DFT results

Within HSE06, Nb$_3$W (Pm$\bar{3}$n) (shear strain of +2.25% between the [001] and [110] directions) is found to have a lowest Γ-point phonon frequency excluding acoustic modes (imaginary reported as negative) of 83.20 cm^-1. Within r²SCAN, As$_6$Ga$_5$In$_3$P$_2$ (R3m) is found to have a volume per atom of 24.2 A^3/atom. Within B1WC, LiScS2 (I41/amd) is found to have a calculated E$_g$ (direct) of 2.246 eV. Within HSE06, Ni$_2$SiSr (R$\bar{3}$m) is found to have a formation energy per atom of -0.48 eV atom⁻¹. CdI2-type hafnium disulphide was studied in rev-vdW-DF2 (remark: doubtful: two programs disagree under rev-vdW-DF2), where its κ$_L$ along the c axis at 300 K equals 2.897 W/m·K. LiRuF6 (P312) (+3% biaxial strain in the (11-20) plane) was studied in PBEsol+SOC, where its calculated energy band gap equals 1.01 eV. AlBGaSb$_3$ (C222$_1$) was studied in r²SCAN, where its ρ equals 5.236 g cm⁻³, its mean nearest-neighbour (NN) spacing equals 2.432 Å, its cell parameter a equals 5.893 Å, its b-axis length equals 17.45 Å, its length of lattice vector c equals 5.834 Å and its d$_{avg}$ (Sb site to first-shell neighbours) equals 2.326 Å. LaLu$_3$O$_6$ (Pmn2$_1$) ((100) biaxial strain, ε = -1%) was studied in GGA-PBEsol (remark: without LO-TO splitting), where its highest phonon wavenumber at q = 0 (without LO–TO splitting) equals 595 cm^-1. Within optB88-vdW, Au$_2$SbSn (R$\bar{3}$m) ((11$\bar{2}$0) biaxial strain, ε = -1.5%) is found to have a mean density of states in a window of roughly ±0.2 eV centred on E$_F$ of 0.494 states/eV per atom, a ⟨v$_F$⟩ of 9.710 10⁵ m/s, a total energy per atom referenced to zero strain of 2.682 meV atom⁻¹ and a mean in-plane stress (negative in compression) of -1.273 GPa. Within PET-OMat-S+D3(BJ) (machine-learned potential), As$_5$Ga$_4$In (I$\bar{4}$m2) is found to have a volume per atom of 24.0 A^3/atom. Within GGA-PBEsol, AgGeSn (F$\bar{4}$3m) (at the lattice parameters of SnPtGe) is found to have a lowest Γ-point phonon frequency excluding acoustic modes (imaginary reported as negative) of 130.6 cm^-1. Within MACE-MPA-0 (machine-learned potential), AgBiIn$_2$Sn (P3m1) is found to have a formation energy per atom of 0.04 eV atom⁻¹. CaAl2SiSn (P3m1) (lattice fixed to that of SrAl2SiSn) was studied in HSE06, where its calculated energy band gap equals 0.00 eV. Within WC, HfTiSi (P4/nmm) (+2.4% uniaxial strain along [110], other dimensions held) is found to have a calculated energy band gap of 0.00 eV. Within LDA, As$_5$Ga$_2$In$_3$ (R3m) ((0001) biaxial strain, ε = +1.5%) is found to have a volume per atom of 26.0 A^3/atom. Within HSE06, Ag$_2$Au (I4/mmm) ((001) biaxial strain, ε = +3%) is found to have a lowest Γ-point phonon frequency excluding acoustic modes (imaginary reported as negative) of 82.84 cm^-1. BeTe$_3$Zn$_2$ (Cmc2$_1$) was studied in GGA-PBEsol, where its formation energy per atom equals -0.38 eV atom⁻¹. Within r²SCAN, F$_4$PTl (C2) is found to have an average distance from the P site to its 4 nearest neighbors of 1.702 Å. As measured, MnWO4 (wolframite, monoclinic P2/c) has an ordered moment of 4.5 μB (for Mn, 9 K, neutron diffraction). Within r²SCAN, MnWO4 (P-1) (remark: not the ground state; doubtful: two programs disagree under PBEsol) is found to have a highest spin moment of any atom of 4.286 μ_B. AuLiMgSe$_2$ (Pccm) was studied in SevenNet-l3i5 (machine-learned potential), where its G$_{VRH}$ equals 11.68 GPa, its aggregate Young's modulus Y (VRH) equals 30.38 GPa, its ν$_H$ equals 0.300, its longitudinal wave speed c$_L$ in a polycrystal equals 2.709 km s⁻¹, its aggregate shear-wave velocity V$_S$ equals 1.447 km s⁻¹ and its θ$_D$ from elastic constants equals 169.2 K. Ge3Sn2SeTe4 (I4mm) was studied in PBE0-1/3+SOC, where its volume per atom equals 28.6 A^3/atom. Within SevenNet-l3i5 (machine-learned potential), Br$_6$CdSn (R$\bar{3}$) is found to have a c$_{44}$ of 10.04 GPa, a ν$_H$ of 0.298, a longitudinal wave speed c$_L$ in a polycrystal of 2.462 km s⁻¹, an aggregate shear-wave velocity V$_S$ of 1.322 km s⁻¹ and a θ$_D$ from elastic constants of 139.2 K. CuMgScSn (F$\bar{4}$3m) (at the lattice parameters of MgScPdSn) was studied in GGA-PBEsol, where its electrical resistivity at 300 K equals 30.4 uOhm cm. Mg2Sc6O (Fm-3m) was studied in GGA-PBEsol (remark: without LO-TO splitting), where its highest phonon wavenumber at q = 0 (without LO–TO splitting) equals 380 cm^-1. Within r²SCAN, AgBr$_2$Cl$_4$Fr$_2$Sc (I4/mmm) is found to have a static ε$_r$ of 9.6. Within HSE06, BaSe$_2$SrTe$_2$Ti (P2$_1$) is found to have a formation energy per atom of -1.64 eV atom⁻¹. Within GGA-PBEsol, Ba$_4$O$_5$Pb (I4) ((001) biaxial strain, ε = +3%) is found to have a total energy per atom referenced to zero strain of 14.26 meV atom⁻¹ and a mean in-plane stress (negative in compression) of 3.578 GPa. Within r²SCAN, Heusler Fe$_2$GaMn (remark: not the ground state) is found to have a ρ of 7.895 g cm⁻³, a mean nearest-neighbour (NN) spacing of 2.527 Å, a cell parameter a of 5.837 Å and an average distance from the Fe site to its 8 nearest neighbors of 2.527 Å. Within GGA-PBEsol, KLa$_2$NbO$_6$ (C2/m) ((010) biaxial strain, ε = +3%) is found to have a lowest Γ-point phonon frequency excluding acoustic modes (imaginary reported as negative) of 83.66 cm^-1. Al$_3$CN$_2$Ti$_6$ (Cm) was studied in r²SCAN, where its ρ equals 4.239 g cm⁻³, its mean nearest-neighbour (NN) spacing equals 2.266 Å, its cell parameter a equals 5.192 Å, its b-axis length equals 8.992 Å, its length of lattice vector c equals 7.065 Å and its lattice parameter β (conventional cell) equals 104.2 deg. Within SOGGA, C$_2$NVW$_2$ (Amm2) (at the lattice parameters of NbW$_2$C$_2$N) is found to have a mean density of states in a window of roughly ±0.2 eV centred on E$_F$ of 0.144 states/eV per atom. Within PET-OMat-S (machine-learned potential), Ga5PAsSb3 (R3m) (+1.5% uniaxial strain along [11-20], other dimensions held) (remark: without LO-TO splitting) is found to have a highest phonon wavenumber at q = 0 (without LO–TO splitting) of 325 cm^-1.